Simulation summary

Q: What does r2SCAN give for the (101̄1) VCu₂ surface (P6/mmm) (film thickness 10.0 Å) (remark: doubtful)?
A: The ⟨dNN⟩ is 2.308 Å and the shortest interatomic distance is 2.041 Å.

Q: What does r2SCAN give for a neutral O vacancy (next to 5 Li and 1 Ta) in Li3TaO4 (I-43m) (32-atom cell)?
A: The avg. 1NN radial relaxation around the defect (+ outward, − inward) is 0.064 Å and the largest displacement of a host atom is 0.157 Å.

Task: estimate the PBEsol result for the (101) Sc₄ZrRu₅ surface (P4/mmm) (film thickness 12.5 Å).
Answer: D(E) averaged from about 0.2 eV below to about 0.2 eV above EF 0.887 states/eV per atom

Task: estimate the PET-OMAD-S+D3(BJ) (machine-learned potential) result for Sc2AsPS8 (P1).
Answer: average volume per atom 20.2 A^3/atom

Task: estimate the PBEsol result for the (001) Hf₂Zn₃ surface (Cmcm) (film thickness 4.2 Å).
Answer: D(E) averaged from about 0.2 eV below to about 0.2 eV above EF 1.249 states/eV per atom

Q: What does r2SCAN give for Se substituting for N in AgCNS (Pnnm) (1 in 8)?
A: The computed maximum gap around the Fermi energy is 1.145 eV and the computed HOMO-LUMO energy gap ΔEHL is 1.145 eV.
In the lab, AgCNS (C2/c) shows a band gap of 3.4 eV (powder, nanostructure, diffuse reflectance).

Task: estimate the HSE06 result for the point defect V_Ga⁰ (next to 3 P and 1 Sb) in InGaPSb (Cm) (simulation box of 36 atoms).
Answer: computed maximum gap around the Fermi energy 0.646 eV and computed HOMO-LUMO energy gap ΔEHL 0.000 eV

Q: What does r2SCAN give for Fr2Na3Br5 (C2/m)?
A: The computed minimum direct band gap is 4.392 eV.

Q: What does r²SCAN+SOC give for Hf₂BN (Cmcm)?
A: The D(E) averaged from about 0.2 eV below to about 0.2 eV above EF is 0.271 states/eV per atom.

Task: estimate the SOGGA result for Ir₂PdNi (R3̄m).
Answer: D(E) averaged from about 0.2 eV below to about 0.2 eV above EF 1.370 states/eV per atom and Fermi velocity averaged over the Fermi surface 3.545 10⁵ m/s

Q: What does HSE06 give for the point defect Pb_Cu in stannite Cu₂CdGeTe₄ (1 out of 8)?
A: The computed maximum gap around the Fermi energy is 0.505 eV and the computed HOMO-LUMO energy gap ΔEHL is 0.000 eV.

Q: What does vdW-DF give for X1-LSO (remark: doubtful: it includes the strain energy of another functional's geometry)?
A: The heat of formation is -3.43 eV per atom.

Task: estimate the PBEsol+D3(BJ) result for Al4P3As (Amm2).
Answer: computed maximum gap around the Fermi energy 1.238 eV and computed HOMO-LUMO energy gap ΔEHL 1.238 eV

Q: What does MACE-MPA-0 (machine-learned potential) give for Ba₂OsRhO₆ (R3̄)?
A: The C11 is 18.68 GPa, the C12 is 242.0 GPa, the C13 is 82.27 GPa, the C33 is 175.2 GPa, the C44 is 14.19 GPa and the maximum phonon frequency at Γ (simulation cell) is 518.6 cm^-1.

Task: estimate the PBEsol result for the (100) VCo₂NiSi₅ surface (Imm2) (film thickness 5.6 Å).
Answer: vacuum work function 4.77 eV

Task: estimate the PBEsol result for the point defect In_Pb in Tl₂Pb₂Se₃ (P1̄) (1 out of 8).
Answer: substitution energy 0.50 eV

Task: estimate the r2SCAN result for the (100) Sc₅SiTe₄ surface (I4/m) (film thickness 18.2 Å).
Answer: ⟨dNN⟩ 2.743 Å, extent of the slab's atomic coordinates along the surface normal 17.98 Å and shortest interatomic distance 2.596 Å

Q: What does HSE06 give for the (100) surface of BaNiO2 (Cmcm) (5.6 Å film)?
A: The VBM depth below vacuum is 3.77 eV.

Task: estimate the optPBE-vdW result for the point defect Li_Ca in Ca₂MgCu₃Sn₄ (C222) (1 out of 6).
Answer: D(E) averaged from about 0.4 eV below to about 0.4 eV above EF 0.384 states/eV per atom

Task: estimate the r²SCAN+SOC result for the (100) Mg₂Pd₅Al surface (Pbam) (film thickness 8.1 Å) (remark: doubtful: it includes the strain energy of another functional's geometry).
Answer: surface formation energy 1.63 J m-2

Q: What does r²SCAN+rVV10 give for the (101̄0) BaLa₂Co surface (P3̄m1) (film thickness 10.5 Å)?
A: The computed VBM–CBM gap is 0.00 eV.

Task: estimate the PBEsol result for the point defect Sr_Ca⁰ in SrCaTi₂O₆ (I4̄2m) (40-atom simulation cell, with respect to the elemental phases).
Answer: formation energy E_f -0.07 eV

Q: What does AM05 give for the (001) BaCuAs surface (P2₁3) (film thickness 6.6 Å)?
A: The VBM depth below vacuum is 2.31 eV.

Task: estimate the r2SCAN result for F substituting for O in La2BiO2 (I4/mmm) (1 in 10).
Answer: substitution energy -0.55 eV

Q: What does r2SCAN give for the (112̄0) facet of chromium aluminum carbide (Cr₂AlC) (R3̄m) (film thickness 5.6 Å)?
A: The D(E) averaged from about 0.2 eV below to about 0.2 eV above EF is 0.425 states/eV per atom, the spin polarisation near the Fermi level is 6.15 % and the maximum atom-resolved spin moment is 2.728 Bohr magnetons.

Q: What does HSE06 give for YCuIn (P6̄2m) (remark: doubtful: it includes the strain energy of another functional's geometry)?
A: The heat of formation is -0.52 eV per atom.

Task: estimate the PET-MAD-S 1.6 (machine-learned potential) result for the (010) La₂AgCu surface (Pmn2₁) (film thickness 7.5 Å).
Answer: surface formation energy 0.95 J m-2

Q: What does DD-r²SCANH give for Ba5Ta4O15 (P-3m1)?
A: The computed maximum gap around the Fermi energy is 5.409 eV and the computed HOMO-LUMO energy gap ΔEHL is 5.409 eV.
Experiment gives Ba5Ta4O15 (P-3m1) a band gap of 3.9 eV (layered perovskite type, powder).

Task: estimate the HSE06 result for the point defect Pb_Bi (site 1 of 2) in MgBiO₃ (R3) (with 25% lead).
Answer: computed HOMO-LUMO energy gap ΔEHL 0.850 eV, total magnetization of the cell 1 Bohr magnetons and maximum atom-resolved spin moment 0.190 Bohr magnetons

Q: What does PBEsol give for BaSbAsO6 (P312) (remark: without LO-TO splitting)?
A: The highest-frequency Γ mode without LO–TO splitting is 673 cm^-1.

Q: What does optB88-vdW give for Pt substituting for Sn in RuSn2 (I4/mcm) (1 in 16) (remark: doubtful: it includes the strain energy of another functional's geometry)?
A: The substitution energy is 0.42 eV.

Task: estimate the HSE12s result for the (101) Ti₄NbGe₃ surface (I4/mcm) (film thickness 11.3 Å).
Answer: vacuum work function 3.81 eV